Computed values

tetragonal CoMg4STe4 in I-4, #82; B3PW91; magnetic moment: 0.30 μB per atom
RhPtAgAl in F-43m; LDA (VWN); density of states within about 0.2 eV of the Fermi level: 0.664 states/eV per atom; mean Fermi velocity: 4.026 10⁵ m/s
TaC in P63/mmc, started as wurtzite; PET-MAD-S 1.6 (machine-learned potential); shear modulus (Hill average): 107.7 GPa; Young's modulus (Hill average): 281.4 GPa; energy relative to the rocksalt structure: 105.3 meV/atom; Poisson's ratio (Hill average): 0.307; longitudinal speed of sound in a polycrystal: 5.596 km/s; transverse speed of sound in a polycrystal: 2.955 km/s; vs measured: TaC (B1, Fm-3m): shear modulus = 220 GPa (300 K); TaC (Fm-3m): Young's modulus = 538 GPa (preferred value), Poisson's ratio = 0.24 (experiment of Brown et al. 1966)
Ni2Ge in P4/nmm; r²SCAN; volume: 12.1 Å³ per atom
trigonal Al2NbV3N2 in P3m1, #156, biaxial ε_∥ = -1.5%, (11-20) plane; PBEsol+DMFT; largest lasting moment of a d shell in the paramagnet: 0.320 μB; largest instantaneous moment of a d shell: 1.873 μB; mass enhancement of the quasiparticles: 1.310
monoclinic Ag5Se2Cl in C2/m, #12, biaxial ε_∥ = +0.8%, (001) plane; vdW-DF-C09; hole mass (harmonic mean over directions): 0.757 m_e
tetragonal MoLi2Te4 in I-42m, #121; HSE; calculated band gap: 0.57 eV
SrSnZr2O6 in R3; LDA+U; hole mass (harmonic mean over directions): 1.303 m_e
rhombohedral Ni2S3 in R-3, #148, with the lattice vectors of Ni2Se3; GGA-PBEsol; calculated band gap: 0.00 eV
monoclinic GaIrCa2O6 in C2/m, #12, biaxial ε_∥ = +1.5%, (010) plane; r²SCAN; volume: 11.5 Å³ per atom
trigonal PtRh2Mg6 in P-3m1, #164, biaxial ε_∥ = +2%, (0001) plane; r²SCAN; lattice constant a: 4.596 Å; lattice constant c: 8.404 Å; density: 5.904 g/cm³; mean distance to the nearest neighbour: 2.662 Å; shortest distance from Pt to its first shell of neighbours: 2.534 Å; longest distance from Pt to its first shell of neighbours: 2.761 Å
CrCo2Se4 in C2/m; r²SCAN; density of states within about 0.2 eV of the Fermi level: 0.233 states/eV per atom; spin polarisation near the Fermi level: 90.80 %; largest spin moment on one atom: 3.294 μB